DFT results

[r²SCAN] MoNi2 in Fd-3m: lattice constant a = 6.592 Å, density = 9.892 g/cm³, mean distance to the nearest neighbour = 2.465 Å
[PBEsol] Ba3Ti2Se6 in I4/mmm (remark: doubtful): density of states within about 0.4 eV of the Fermi level = 0.711 states/eV per atom, spin polarisation near the Fermi level = 18.78 %, largest spin moment on one atom = 0.219 μB
[PET-MAD-S 1.6 (machine-learned potential)] CdHg5S2Se4 in P1 (remark: without LO-TO splitting): highest zone-center phonon frequency = 257 cm⁻¹
[r²SCAN] Cu3Sn4 in C2/m: volume = 19.7 Å³ per atom
[r²SCAN] PtCa3Sr in No. 221: resistivity at 300 K = 16.4 μΩ cm
[r²SCAN] Au2AgPd6Mg3 in No. 12: volume = 15.8 Å³ per atom
[optB88-vdW] Al2Nb3ZrC2 in No. 156: formation energy = -0.63 eV per atom
[HSE06] GaInPdBa in No. 160: calculated band gap = 0.00 eV
[LDA] body-centered cubic SF6, at a pressure of 2 GPa: volume = 11.5 Å³ per atom [experimental value: SF6 (C2/m) at ambient pressure: volume = 12.64 Å³/atom (diffraction)]
[PET-OMAD-S (machine-learned potential)] InZr3 in No. 223: volume = 21.6 Å³ per atom [experimental value: InZr3 (Pm-3m): volume = 22.18 Å³/atom (diffraction)]
[SevenNet-0 (machine-learned potential)] IrBaAs2 in No. 166 (remark: doubtful: it relaxed to a cell whose proportions differ from the given one's by over 8%): shear modulus (Hill average) = 12.92 GPa, Young's modulus (Hill average) = 36.86 GPa, elastic constant C11 = 136.0 GPa, elastic constant C12 = 100.3 GPa, elastic constant C13 = 57.92 GPa, elastic constant C33 = 89.05 GPa
[r²SCAN] AcGaF6 in R-3m, at 12 GPa (remark: without LO-TO splitting): highest zone-center phonon frequency = 648 cm⁻¹
[HSE06] IrTaSi in No. 216, -4.5% strain applied along the [111] axis: calculated smallest direct gap = 1.996 eV, energy relative to the unstrained cell = 36.87 meV/atom, uniaxial stress, positive in tension = -15.22 GPa
[PBEsol on HSE06 bands+SOC] ordered In0.5Ga0.5BN2 in No. 121: electron mobility at 300 K (mean over directions) = 576.2 cm²/(V s), electron mobility at 300 K (in the basal plane) = 566.0 cm²/(V s), electron mobility at 300 K (along c) = 596.5 cm²/(V s), electron mobility at 300 K (along the stress) = 596.5 cm²/(V s), electron mobility at 300 K (across the stress, on average) = 566.0 cm²/(V s), hole mobility at 300 K (mean over directions) = 89.46 cm²/(V s)
[HSE06] Ba2SSe in R-3m: calculated smallest direct gap = 3.146 eV
[r²SCAN] ordered Sr2SeBr0.5Cl1.5 in No. 8: lowest optical phonon at the zone centre (negative if imaginary) = 60.92 cm⁻¹, mean electronic relative permittivity = 3.388, long-wavelength refractive index (mean over directions) = 1.841